{"formula": "TbMnSb2", "sg": "P4/nmm", "case": "+2.4% biaxial strain in the (001) plane", "xc": "PBEsol", "lattice constant a [Å]": 4.349, "lattice constant c [Å]": 9.686, "D_calc [g/cc]": 8.291, "average nearest-neighbor distance [Å]": 2.908, "distance from manganese to the closest atom in its first coordination shell [Å]": 2.673, "longest Mn bond length in the first coordination shell [Å]": 3.299}
{"formula": "rubidium dibromoiodide (RbIBr2)", "sg": "R-3m", "case": "+1.2% uniaxial strain parallel to [0001]", "xc": "r2SCAN", "effective mass of electrons [m0]": 0.85}
{"formula": "chalcopyrite MgSiAs2", "sg": "I-42d", "case": "-4.5% biaxial strain in the (100) plane, other dimensions held", "xc": "HSE06", "theoretical E_g^dir [eV]": 1.530, "median of the energy distribution of optical transitions [eV]": 5.370, "strain energy per atom [meV atom⁻¹]": 48.04, "⟨σ_∥⟩ (tension positive) [GPa]": -7.981, "experiment": "unstrained MgSiAs2 (I-42d): optical gap 1.83 eV (at an unstated temperature)"}
{"formula": "SrCa3Cu4", "sg": "P3m1", "xc": "PBEsol", "ΔE_f [eV atom⁻¹]": -0.08}
{"formula": "Br3C6I3", "sg": "C2/c", "xc": "rev-vdW-DF2", "ΔE_f [eV atom⁻¹]": 0.16}
{"formula": "Ag2AuSn", "sg": "P3m1", "xc": "r2SCAN", "DOS near E_F (about ±0.2 eV) [states/eV per atom]": 0.302}
{"formula": "S2Se5TeZr4", "sg": "P3m1", "case": "biaxial ε_∥ = +1.5%, (0001) plane", "xc": "MS-B86bl", "theoretical energy gap [eV]": 0.00}
{"formula": "FePdSe4", "sg": "P2_1/c", "xc": "WC", "remark": "doubtful: it includes the strain energy of another functional's geometry", "ΔE_f [eV atom⁻¹]": -0.36}
{"formula": "AsFMgO4Zn", "sg": "C2/c", "xc": "PBEsol", "theoretical energy gap [eV]": 2.73}
{"formula": "Ag3Ga2InSe6", "sg": "I-4", "xc": "PBEsol+D3(BJ)", "theoretical E_g^dir [eV]": 0.252}
{"formula": "MnNi2O6Ta", "sg": "R3", "xc": "HSE06", "magnetization M [μ_B/atom]": 0.40}
{"formula": "Ag2HfTeO6", "sg": "Fm-3m", "xc": "mBJ", "remark": "doubtful", "m_h* (harmonic average over directions) [m0]": 2.728}
{"formula": "CuFe2Ru9", "sg": "P4/mmm", "xc": "MACE-MPA-0 (machine-learned potential)", "V/N [Å^3/atom]": 13.4}
{"formula": "Ba2OSc2Sn2", "sg": "I4/mmm", "xc": "LDA", "V/N [Å^3/atom]": 25.6}
{"formula": "O4TaTi", "sg": "P2_12_12", "xc": "SevenNet-0 (machine-learned potential)", "energy relative to the ordered P21/c structure [meV atom⁻¹]": 3.099}
{"formula": "Al2SSe2", "sg": "I4_1md", "case": "P = 2 GPa", "xc": "PET-OMat-S (machine-learned potential)", "V/N [Å^3/atom]": 26.3}